Lu₃ThV₄O₁₂ in Pm | DFT-r2SCAN | magnetic moment per atom: 0.00 μ_B/atom
TiV₂O₇ in Pa-3 | DFT-r2SCAN | volume: 15.7 Å^3/atom
ordered Cs₀.₅K₀.₅Si in I4₁/acd | r2SCAN+rVV10 | volume: 33.6 Å^3/atom
Ce₆NbO₁₂ in R-3 | DFT-r2SCAN (remark: the magnetic order is undecided) | magnetic moment per atom: 0.26 μ_B/atom
Y₂ZrN₃ in I4/mmm | DFT-r2SCAN | volume: 13.7 Å^3/atom
NiNb₃F₁₈(10-10) surface in P-3c1 | r2SCAN+rVV10 (remark: the crystal distorts in a learned potential) | electron affinity at the semilocal level: 8.51 eV | VBM depth below vacuum (semi-local functional): 9.64 eV
TlSbO₃ in Fd-3m | r2SCAN+rVV10 | bulk modulus B_0: 141 GPa
Hf₂TaO₅N in Pca2₁ | DFT-HSE06 | magnetic moment per atom: 0.00 μ_B/atom
NiZn3 in P63/mmc, (11-20) surface, no spin | DFT-r2SCAN | E_vac − E_F: 4.29 eV
Zr₂Mo₃C₅ in P-6m2 | DFT-r2SCAN | volume: 11.2 Å^3/atom
Tl₂SiF₆ in Fm-3m | DFT-r2SCAN | particle flatness (Wulff model): 1 | elongation of the Wulff shape: 1 | energy of formation for a particle 5 nanometres in size: -2.855 eV per atom
Rh in Cm | DFT-PBEsol | volume: 13.8 Å^3/atom; vs experiment: Rh (Fm-3m): volume = 13.75 Å³/atom (diffraction)